Computed values

When unstrained SiO2 (P42/mnm) is measured, the highest zone-centre phonon is 966.2 cm⁻¹ (Raman). When β-cristobalite SiO2 (I-42d) (+1.5% shear strain between [110] and [001]) is calculated with N12 (remark: without LO-TO splitting), the highest zone-center phonon is 1191 cm-1.
We ran r²SCAN on AuIn3As2Te2 (P-4m2) (+4.5% shear strain between [110] and [001]) and found that its lowest optical phonon at the zone centre (negative if imaginary) is 15.91 cm⁻¹.
When B4 Mo3 (Immm) is calculated with HSE06, the lowest optical phonon at the zone centre (negative if imaginary) is 16.85 cm⁻¹.
We ran HSE06 on In3Al2AsSb4 (R3m) (-0.5% biaxial strain in the (0001) plane) and found that its calculated smallest direct gap is 0.325 eV.
We ran HSE06 on ScIr2CuB2 (Cmmm) and found that its density of states within about 0.2 eV of the Fermi level is 0.324 states/eV per atom.
When Ba2 La4 O9 Sr1 (R3) is calculated with PBEsol+D3, the formation energy is -3.32 eV/atom.
When Co1 Mo2 Ti1 (Imm2) is calculated with MACE-MPA-0 (machine-learned potential), the volume is 14.6 Å³/atom.
When InGa2AlO6 (R-3) (-0.75% biaxial strain in the (0001) plane) is calculated with PBEsol, the calculated band gap is 2.72 eV.
When Ir2 Ta1 V5 (P-4m2) is calculated with SevenNet-l3i5 (machine-learned potential), the elastic constant C44 is 37.34 GPa, the Poisson's ratio (Hill average) is 0.408, the longitudinal speed of sound in a polycrystal is 5.045 km/s, the transverse speed of sound in a polycrystal is 1.991 km/s and the elastic Debye temperature is 276.2 K.
We ran WC on 3R-silver gallate (+2.25% shear, axes [1-100] and [11-20]) and found that its energy relative to the unstrained cell is 1.491 meV/atom and its shear stress is 1.727 GPa.
When Cl8 In1 K2 Tl1 (I-4) (at 3 GPa) is calculated with PBEsol, the lowest optical phonon at the zone centre (negative if imaginary) is 36.98 cm⁻¹, the mean electronic relative permittivity is 3.328, the long-wavelength refractive index (mean over directions) is 1.824 and the birefringence (extraordinary less ordinary index) is -0.013.
We ran PBEsol on B4 Ti1 Y1 (Pmma) (2/2 superlattice) and found that its electron-phonon coupling constant λ is 0.312 and its electrons' mean free path at 300 K is 10.06 nm.